C6H4Br2S3 (P21/c): calculated and measured properties

### Volume
| source | value | notes |
|---|---|---|
| r2SCAN+rVV10 | 15.13 Å³/atom | calculated |
| measured | 15.50 Å³/atom | 120 K, diffraction |